Simulation summary

- (0 1 0)-oriented orthorhombic Ru2BiO7 surface (space group I212121): r2SCAN (remark: perhaps lowered by a distortion) surface energy 0.39 J/m2
- cubic Hf2Ba2Si3O12 (space group P213): r2SCAN, harmonic lowest optical phonon at Γ (negative if imaginary) by r2SCAN -48 cm⁻¹, highest phonon at Γ without the LO shift by r2SCAN 1113 cm⁻¹, lowest phonon among the waves that double the cell (negative if imaginary) by r2SCAN -61 cm⁻¹, most imaginary phonon (negative, or 0 if there is none) by r2SCAN -61 cm⁻¹, top of the phonon spectrum by r2SCAN 1116 cm⁻¹
- NaCl-type SnAs: anisotropic Eliashberg theory in r2SCAN superconducting temperature by anisotropic Eliashberg theory in r2SCAN 1.7 K; vs experiment: superconducting temperature = 3.6 K (roughly, from the resistivity, on a crystal)
- cubic SnRuMn (space group F-43m): r2SCAN density 8.02 g/cm³, energy above competing phases 161 meV/atom, cohesive energy 4.28 eV/atom, states at Fermi level 0.37 per eV per atom
- tetragonal AlCuGe2P4 (space group I-4): r2SCAN+rVV10 net magnetic moment 0.00 μB/atom
- (0 1 1)-oriented orthorhombic ordered K2PdTe0.5SeS0.5 surface (space group Pmm2): r2SCAN+rVV10 (remark: may be polar) surface energy 0.52 J/m2
- Ga (space group C2/c): r2SCAN volume 18.1 Å³/atom; vs experiment: volume = 18.54 Å³/atom (248 K, diffraction)
- orthorhombic Mo2WAlLiO8 (space group Cmc21): HSE06 net magnetic moment 0.00 μB/atom
- (1 1 0)-oriented monoclinic SnInAg5 surface (space group C2/c): r2SCAN surface energy 0.76 J/m2
- orthorhombic AlTi3N (space group Cmcm), spin-orbit: if heavy: r2SCAN resistivity at 300 K of a square wire 8 nm wide in r2SCAN, with any correction for spin-orbit coupling 19.5 μΩ cm
- Fe2ZnGa5 (space group P42/m), double counting: fixed, bands: r2scan, kelvin: 600: r2SCAN+DMFT at 600 K with a fixed double counting, paramagnetic, with an assumed rate for phonons (remark: with mostly assumed scattering) resistivity at 600 K by DMFT 288 μΩ cm
- cubic K2CsAs (space group Fm-3m): r2SCAN+rVV10, harmonic lowest optical phonon at Γ (negative if imaginary) by r2SCAN 62 cm⁻¹, highest phonon at Γ without the LO shift by r2SCAN 122 cm⁻¹, lowest phonon among the waves that double the cell (negative if imaginary) by r2SCAN 16 cm⁻¹, most imaginary phonon (negative, or 0 if there is none) by r2SCAN 0 cm⁻¹, top of the phonon spectrum by r2SCAN 144 cm⁻¹, mean phonon frequency by r2SCAN 87 cm⁻¹
- orthorhombic Y2BaS4 (space group Pnma): HSEsol calculated band gap 2.50 eV
- vacancy-ordered double perovskite TiCs2Cl6: r2SCAN+rVV10 density 3.34 g/cm³, energy above competing phases -73 meV/atom, cohesive energy 3.83 eV/atom; vs experiment: density = 3.28 g/cm³ (298 K)
- orthorhombic AlN (space group Pmn21): r2SCAN calculated band gap 4.63 eV; vs experiment: AlN (phase not stated): band gap = 6.2 eV (extrapolated to 0 K, Varshni fit)
- rhombohedral Pt4Ge3Sb2Te3 (space group R3), temperature: 300, bands: hse06, carriers: holes, doping: 19: phonons at Γ and the response to a field (r2SCAN+rVV10) static permittivity, as AMSET was given it 34.5, polar phonon's effective energy 22 meV
- CsNbW2Se6 (space group P-62m), temperature: 600, bands: hse06, carriers: electrons, doping: 19: phonons at Γ and the response to a field (r2SCAN+rVV10) static permittivity, as AMSET was given it 10.0, polar phonon's effective energy 10 meV
- β-B2O3 (space group Cmc21), carriers: electrons: PBEsol, with HSE06's band energies size of the Seebeck coefficient with 10¹⁸ electrons per cm³, by that model 400 μV/K, electrons' density-of-states mass on HSE06's bands 0.65 mₑ
- cubic V13O16 (space group I-43m): r2SCAN lead of parallel spins over the best other order -222 meV per magnetic atom
- alpha-HgS, carriers: holes, per-atom: 0.05: r2SCAN superconducting temperature with 0.05 holes per atom in r2SCAN 0.0 K, superconducting temperature by anisotropic theory with 0.05 holes per atom in r2SCAN 0.0 K, electron-phonon coupling λ with 0.05 holes per atom in r2SCAN 0.19, logarithmic mean energy of the phonons that couple with 0.05 holes per atom in r2SCAN 7.8 meV
- triclinic Rb2Ga2O9As2 (space group P-1): r2SCAN volume 16.7 Å³/atom
- monoclinic RbSbS2 (space group Cc): r2SCAN+rVV10 formation energy -0.83 eV/atom
- cinnabar HgTe (space group P3121), temperature: 300, bands: hse06, carriers: holes, doping: 19: r2SCAN's bands fitted to HSE06's (with spin-orbit coupling) band gap of the bands used, in HSE06 with spin-orbit coupling 0.89 eV
- orthorhombic MoInO4 (space group Cmmm): Boltzmann equation in r2SCAN+U (remark: without scattering by spins) ratio of the best direction's lattice thermal conductivity to the worst's at 300 K by the Boltzmann equation in r2SCAN+U 2.87, lattice thermal conductivity in its worst direction at 300 K by the Boltzmann equation in r2SCAN+U 9.74 W/(m K), mean lattice thermal conductivity in r2SCAN+U at 300 K 17.3 W/(m K)
- monoclinic ordered Mg0.5Cd0.5Se2 (space group P21/c): r2SCAN+rVV10 bulk modulus 58 GPa
- (0 0 1)-oriented monoclinic Ti2PoO6 surface (space group C2/m): r2SCAN (remark: perhaps lowered by a distortion) surface energy 0.74 J/m2
- AcP (space group Fm-3m), temperature: 300: r2SCAN lattice thermal conductivity along c at 300 K by the Boltzmann equation in r2SCAN 11.31 W/(m K)
- trigonal AuSi3C4As (space group P3m1), temperature: 300: r2SCAN lattice thermal conductivity along c at 300 K by the Boltzmann equation in r2SCAN 43.85 W/(m K)
- monoclinic SnHfSe4 (space group P2/c): r2SCAN+rVV10 calculated band gap 0.38 eV
- monoclinic LaN2 (space group C2/c): r2SCAN resistivity at 300 K of a square wire 8 nm wide in r2SCAN 32.1 μΩ cm
- LiY2Mg2AlB12 (space group Pmm2), (110) surface: r2SCAN surface energy 2.08 J/m2
- Ga2GeTe (space group Pmn21): r2SCAN+rVV10 bulk modulus 53 GPa